Computed values

compound & symmetry & case & measured & theory & remark & result \\
\hline
CdMg2ZnTe4 & P-42m, tetragonal & uniaxial [100] strain of +2%, laterally clamped & - & GGA-PBEsol & - & average nearest-neighbor distance 2.721 Å; minimum distance from Te to its nearest neighbors 2.668 Å; distance from tellurium to the furthest atom in its first coordination sphere 2.828 Å \\
La2ScAlO6 & P4/mmm, tetragonal & - & - & MACE-MPA-0 (machine-learned potential) & - & lowest q = 0 optical phonon frequency ν_opt (minus sign if imaginary) -94.82 1/cm \\
WMoO6 & Amm2, orthorhombic & +1.12% shear, axes [010] and [001] & - & vdW-DF-C09 & - & strain-induced change in total energy 0.331 meV/atom; shear stress 0.662 GPa \\
MgF2 & Imma & started as C2/m & MgF2 (P42/mnm): volume 10.88 Å³/atom (diffraction) & PET-MAD-S 1.6 (machine-learned potential) & - & cell volume per atom 18 Å3/atom \\
CdMgSTe & R3m, rhombohedral & - & - & HSE06 & - & computed Eg 1.5 eV \\
Pb2ZrSnO6 & Amm2, orthorhombic & - & - & GGA-PBEsol & - & electron effective mass m* 0.33 m₀ \\
Ag2PdBr4 & P4/mmm, tetragonal & - & - & GGA-PBE & - & cell volume per atom 28 Å3/atom \\
CaSc2ZrO6 & P4/mmm, tetragonal & - & - & GGA-PBEsol & - & lowest q = 0 optical phonon frequency ν_opt (minus sign if imaginary) -294.2 1/cm \\
HfRh3 & Pm-3m & -3.6% biaxial strain in the (001) plane, other dimensions held & - & SevenNet-l3i5 (machine-learned potential) & - & strain-induced change in total energy 61.40 meV/atom; direction-averaged in-plane stress σip (positive for tension) -19.42 GPa \\
Mg3ZnO4 & R-3m & +0.5% uniaxial strain along [0001] & - & GGA-PBE & doubtful & uniaxial stress σ (positive in tension) 1.825 GPa \\
Ga3AlP3Sb & Pmm2 & - & - & GFN1-xTB (tight binding) & - & lowest q = 0 optical phonon frequency ν_opt (minus sign if imaginary) 34.84 1/cm \\
PbSi2S & Cm, monoclinic & - & - & r2SCAN+rVV10 & - & DOS within ~0.4 eV of EF 0.244 states/eV per atom \\